DFT results

In experiments on Ca (Fm-3m), the volume is 43.63 Å³/atom (299 K, diffraction). fcc calcium in Fm-3m was studied in PBE, where its volume equals 40.0 Å³ per atom.